Simulation summary

Ti4GeC3 (space group P-43m), Sb_Ge center, sublattice concentration 1/4; LDA; ΔE_sub: -0.04 eV
ZrHf3S5Se3 (space group Pm); r2SCAN+D3(BJ); reciprocal of the direction-averaged inverse hole effective mass: 0.319 m_0
Al2CuIr (space group P4/mmm), (110) facet, 12.6 Å thick film; PBEsol; vacuum work function: 4.84 eV
PdPtGe2 (space group Pmn21), V_Pd^0 center, supercell size: 32 atoms; PBE; N(E) within ~0.4 eV of EF: 0.316 states/eV per atom
Pb2W (space group P6222), (0001) facet, 5.1 Å thick film; PBE; average nearest-neighbor distance: 2.801 angstrom; film thickness measured between the outermost atomic centers: 3.265 angstrom; minimum interatomic distance: 2.801 angstrom
Ga2BSbP2 (space group P1); LDA (remark: doubtful: the gap is so narrow that the bands may be inverted); reciprocal of the direction-averaged inverse hole effective mass: 0.175 m_0
AlAuNi2Sb2 (space group R3m); MACE-MPA-0 (machine-learned potential); C44: 32.34 GPa
ordered InSe0.5S0.5 (space group R3m), sheet, 3-layer; rVV10 (remark: doubtful); valence band maximum below the vacuum level: 5.95 eV
Nb8CN7 (space group P-3m1), B_i^0 center, 32-atom cell, μi = μi(pure element); PBE; ΔEf: 5.25 eV
NbTaLiNaO6 (space group R3); LDA; crystallographic density Dx: 5.788 g/cc; average nearest-neighbor distance: 1.962 angstrom; length of lattice vector a: 5.238 angstrom; lattice parameter c: 14.48 angstrom; average bond length from Nb to its 6 closest atoms: 1.989 angstrom; average bond length from Ta to its 6 closest atoms: 1.993 angstrom
BiBr3, sheet; HSEsol; theoretical largest gap near EF: 3.722 eV; theoretical occupied-unoccupied gap: 3.722 eV
Sn2Ge2Se2STe (space group Pm); rev-vdW-DF2; theoretical band gap Eg: 0.44 eV
VNbTaN3 (space group P3m1), Sb_Ta center, sublattice concentration 1/4; revTPSS; N(E) within ~0.4 eV of EF: 0.101 states/eV per atom
α-MoO3; GLLB-SC; theoretical band gap Eg: 3.58 eV; vs measured: band gap = 3.0 eV (orthorhombic layered)
rock-salt BaTe (space group Fm-3m); HSE06; theoretical lowest direct band-gap energy E_dir: 2.640 eV
ordered Ge0.25Si0.75 (space group P3m1), (11-20) facet, 7.7 Å film with H-terminated surfaces; LDA (remark: doubtful: it includes the strain energy of another functional's geometry); surface energy referenced to the bulk and molecular H2: 0.080 J/m^2